Calculated properties

| Crystal | Space group | Case | measured | Method | Average volume per atom [Å^3/atom] |
|---|---|---|---|---|---|
| hcp hafnium | P6₃/mmc, No. 194 | - | volume 22.38 Å³/atom (diffraction) | LDA | 21 |
| CoPdO₂ delafossite | - | - | - | PET-OMat-S (machine-learned potential) | 11 |
| Cu₂Sc | I4/mmm, No. 139 | -0.8% (001) biaxial strain | - | PBE | 15 |
| SnSi₁₁ | Cm, No. 8 | [001] axis strained uniaxially by -2.25% | - | GFN1-xTB (tight binding) | 22 |
| Cd₄Se₃Te | P3m1, No. 156 | - | - | Stillinger-Weber (force field) | 29 |
| EuCoAl4 | Pmma | - | - | PBE+U | 18 |
| Ti3PdSi4 | Pm | - | - | PBEsol | 15 |
| half-Heusler LuNiBi | F-43m | - | - | SevenNet-l3i5 (machine-learned potential) | 22 |